Simulation summary

At the HSEsol level, Cs2CdI4 (I-42m) shows a calculated band gap of 4.07 eV.

According to DFT (r2SCAN), rhombohedral NiFeF6 (R-3) has a calculated band gap of 0.40 eV.

According to hybrid DFT (HSE06), bismite (Bi2O3) has a calculated band gap of 3.26 eV. Experimentally, it has a band gap of 2.9 eV.

According to r²SCAN+rVV10, monoclinic GeTa2Te4 (P2/m) has a calculated band gap of 0.00 eV.

At the HSEsol level, orthorhombic CsAuTe (Pmma) shows a calculated band gap of 1.66 eV.

According to hybrid DFT (HSE06), rhombohedral AgSbF6 (R-3) has a calculated band gap of 3.74 eV.

According to DFT (r2SCAN), monoclinic Ni4BH3 (C2/m) has a calculated band gap of 0.00 eV.

At the DFT (r2SCAN) level, orthorhombic Na2ZnH4 (Fddd) shows a calculated band gap of 4.10 eV.

According to hybrid DFT (HSE06), orthorhombic RbCu2I3 (Cmcm) has a calculated band gap of 3.50 eV.

According to hybrid DFT (HSE06), demicheleite-(Br) (BiSBr) (Pnma) has a calculated band gap of 2.68 eV. Measurements on it find a band gap of 1.95 eV (experimental value quoted from Springer Materials).

At the DFT (PBE) level, hexagonal NaCl (P63/mmc) shows a calculated band gap of 4.74 eV. In the lab, NaCl (phase not stated) shows a band gap of 8.5 eV (approximate, exciton absorption not clearly separated, optical absorption).

According to r²SCAN0, cubic Rb2NaTmCl6 (Fm-3m) (remark: 4f levels left out) has a calculated band gap of 7.62 eV.

According to hybrid DFT (HSE06), LiDyO2 (Pnma) (remark: 4f levels left out) has a calculated band gap of 6.30 eV.

At the hybrid DFT (HSE06) level, triclinic GeAs4Te7 (P-1) shows a calculated band gap of 0.00 eV.

According to DFT (PBE), Li4Y3Ga4 (Immm) has a calculated band gap of 0.00 eV.

At the hybrid DFT (HSE06) level, monoclinic LiBeAlN2 (P21/c) shows a calculated band gap of 4.78 eV.

According to hybrid DFT (HSE06), rhombohedral Pb2LuTaO6 (R3) has a calculated band gap of 4.07 eV.

At the DFT (PBE) level, GdIr4Sn2 (I4/mcm) shows a calculated band gap of 0.00 eV.

According to DFT (r2SCAN), tetragonal Cs2UO4 (I4/mmm) has a calculated band gap of 2.06 eV.

At the hybrid DFT (HSE06) level, monoclinic K2NaAlH5 (C2) shows a calculated band gap of 0.73 eV.

At the hybrid DFT (HSE06) level, orthorhombic CrWN2 (Amm2) shows a calculated band gap of 0.06 eV.

According to DFT (PBE), tetragonal LaFeSi (P4/nmm) has a calculated band gap of 0.00 eV.

At the DFT (r2SCAN) level, rhombohedral CaThH6 (R-3m) shows a calculated band gap of 0.00 eV.

According to DFT (PBE), rhombohedral Tm2Sc3S5 (R-3m) (remark: 4f levels left out) has a calculated band gap of 0.00 eV.

According to hybrid DFT (HSE06), Pb2ZrTiO6 (Pmm2) has a calculated band gap of 3.42 eV.

According to hybrid DFT (HSE06), tetragonal Tl4BaSI4 (I4/mmm) has a calculated band gap of 2.56 eV.

According to GW (G0W0 from r²SCAN), M'-LuTaO4 has a calculated band gap of 6.35 eV.

At the hybrid DFT (HSE06) level, tetragonal BaLuF5 (P4/mmm) shows a calculated band gap of 8.75 eV.

According to DFT (r2SCAN), baddeleyite (ZrO2) has a calculated band gap of 4.16 eV. Experiment gives ZrO2 (P21/c) a band gap of 5.3 eV.

According to r²SCAN+U+rVV10, tetragonal SrLaV2O6 (I-4) has a calculated band gap of 0.48 eV.

At the r²SCAN+rVV10 level, monoclinic BC8N (Pm) shows a calculated band gap of 0.00 eV.

At the hybrid DFT (HSE06) level, tetragonal MgTiNi2Sb2 (I-42d) shows a calculated band gap of 0.54 eV. Measurements on MgTiNi2Sb2 (alloy, F-43m) find a band gap of 0.22 eV (thermal activation of electrical conductivity).